DFT results

- CsRb3Br4F4 [No. 38]: PBEsol volume 27.3 Å³/atom
- La8AsP2NS3 [C2/m]: PBEsol volume 26.7 Å³/atom
- Mg2PbGe3Sn2Se8 [No. 12]: r2SCAN volume 24.1 Å³/atom
- scandium sesquiselenide (Sc2Se3) [No. 70]: MACE-MPA-0 (machine-learned potential) volume 24.6 Å³/atom
- CaMg3Cu3 [No. 176]: PBEsol volume 19.1 Å³/atom
- InAuAs2 [No. 12]: MACE-MPA-0 (machine-learned potential) volume 23.3 Å³/atom
- high-temperature hexagonal barium aluminum oxide: SevenNet-0+D3(BJ) (machine-learned potential) volume 15.1 Å³/atom [experiment: volume 14.88 Å³/atom (diffraction)]
- Ca2CdPAs [No. 36]: PBEsol volume 23.9 Å³/atom
- molybdenum monophosphide (MoP) [No. 62]: MACE-MPA-0 (machine-learned potential) volume 14.4 Å³/atom [experiment: MoP (P-6m2): volume 14.35 Å³/atom (diffraction)]
- InAl4P4Sb [No. 44]: GFN1-xTB (tight binding) volume 23.2 Å³/atom
- Hf2TiGe2 [No. 127]: HISS volume 17.7 Å³/atom
- Sr2Sn2Se3S [No. 8]: r2SCAN volume 29.2 Å³/atom
- Sr2Ag3GaSn4 [No. 115]: r2SCAN volume 25.3 Å³/atom
- In2Pd4SnSbBi2 [Cm]: optB88-vdW volume 23.8 Å³/atom
- HgZn4Se3STe [Pm]: Stillinger-Weber (force field) volume 24.1 Å³/atom
- CuAg3In4Te8 [No. 160]: PBEsol volume 32.1 Å³/atom
- K2TlCl3 [No. 71]: HSE06 volume 32.8 Å³/atom
- RaPtBr2Cl4 [No. 5]: PBEsol volume 27.7 Å³/atom
- AuCu2SbS4 [No. 42]: PBEsol volume 20.3 Å³/atom
- Rb2AgPS4 [No. 2]: PBEsol volume 26.6 Å³/atom
- NbW3Ni4Ge4 [No. 6]: r2SCAN volume 13.6 Å³/atom
- SrMg3Cu [No. 11]: r2SCAN+rVV10 volume 24.4 Å³/atom
- Nb4Ni3PtSi8 [No. 121]: PET-OMat-S (machine-learned potential) volume 14.4 Å³/atom
- zinc molybdenum oxide (ZnMoO4) [No. 13]: HSE06 volume 11.0 Å³/atom [experiment: ZnMoO4 (P-1): volume 14.27 Å³/atom (diffraction)]